Compound & Symmetry & Case & Functional & Volume [A^3/atom] & experimental value \\
\hline
Hf3SSeTe4 & No. 156 & - & r²SCAN+D3(BJ) & 28 & - \\
Hf3ZrIn2C2 & No. 164 & - & PET-OMAD-S (machine-learned potential) & 17 & - \\
K2NaAg3C6 & No. 12 & - & GGA-PBEsol & 22 & - \\
Co4Au & No. 87 & ISPIN = 1 & r²SCAN & 11 & - \\
Zr4Mn2Ir4NiPtAl4 & I-42m & - & GGA-PBEsol & 15 & - \\
Cs5AuO2Te & P4/mmm & -1.5% uniaxial strain along [001] & SevenNet-l3i5 (machine-learned potential) & 40 & - \\
ZrCoGe2 & No. 129 & - & SCAN+rVV10 & 16 & - \\
HfNi5As & No. 123 & - & SevenNet-0 (machine-learned potential) & 13 & - \\
Ta5Mn4Ir & No. 123 & - & r²SCAN & 15 & - \\
HgZn6Te7 & No. 160 & - & HSE06 & 30 & - \\
Mg2AuInS4 & I-42m & +1% biaxial strain in the (001) plane & r²SCAN & 23 & - \\
CsOsBr6 & No. 166 & - & MACE-MPA-0 (machine-learned potential) & 39 & - \\
Ti4V2Ge5 & No. 72 & - & HSE12 & 15 & - \\
Cd3Be3SSe5 & Cm & - & r²SCAN & 22 & - \\
rock-salt YS & - & - & GGA-PBEsol & 20 & volume 20.65 Å³/atom (diffraction) \\
MgAl2GeO6 & No. 164 & - & rev-vdW-DF2 & 11 & - \\